Computed values

When unstrained Au (Fm-3m) is measured, the volume is 16.88 Å³/atom (293 K, diffraction). Within DFT (r2SCAN), fcc Au (-2% biaxial strain in the (001) plane) is found to have a volume of 17.4 Å³ per atom. Measurements on K (bcc, Im-3m) at ambient pressure find a band gap of 0 eV (a metal, no gap). Within PBE+D3(BJ), K [Im-3m] (at 3 GPa) is found to have a calculated band gap of 0.00 eV. D022 VAl3 [I4/mmm] (+2% biaxial strain in the (001) plane) was studied in MACE-MPA-0 (machine-learned potential), where its energy relative to the unstrained cell equals 9.162 meV/atom and its mean in-plane stress, positive in tension equals 4.907 GPa. Within SevenNet-0 (machine-learned potential), B2 TiRu [Pm-3m] is found to have a longitudinal speed of sound in a polycrystal of 5.775 km/s, a transverse speed of sound in a polycrystal of 2.468 km/s and an elastic Debye temperature of 339.1 K. Within DFT (r2SCAN), trigonal CaZn2P2 [P-3m1] is found to have a formation energy of -0.85 eV per atom. L12 TiIr3 [Pm-3m] was studied in PET-OMAD-S (machine-learned potential), where its longitudinal speed of sound in a polycrystal equals 5.404 km/s, its transverse speed of sound in a polycrystal equals 3.145 km/s and its elastic Debye temperature equals 430.4 K. Within PET-OMat-S (machine-learned potential), trigonal TaVN [P3m1] (remark: without LO-TO splitting) is found to have a highest zone-center phonon frequency of 556 cm⁻¹. Within DFT (PBE), D022 TiAl3 [I4/mmm] (+1.5% biaxial strain in the (001) plane) is found to have a density of states within about 0.2 eV of the Fermi level of 0.474 states/eV per atom, a mean Fermi velocity of 4.318 10⁵ m/s, an energy relative to the unstrained cell of 5.909 meV/atom and a mean in-plane stress, positive in tension of 3.612 GPa. Within DFT (PBEsol), cubic NbIn3 [Fm-3m] is found to have a density of states within about 0.4 eV of the Fermi level of 1.264 states/eV per atom and a highest zone-centre vibration of the computed cell of 120.1 cm⁻¹. As measured, unstrained CdS (F-43m) has a volume of 24.81 Å³/atom (diffraction). zinc-blende CdS [F-43m] (-2.25% biaxial strain in the (111) plane) was studied in DFT (PBEsol), where its volume equals 24.2 Å³ per atom. Within MACE-MPA-0 (machine-learned potential), tetragonal MgSnP [P4/nmm] is found to have a volume of 22.9 Å³ per atom. rhombohedral InGaN2 [R-3m] was studied in DFT (PBEsol), where its volume equals 11.0 Å³ per atom.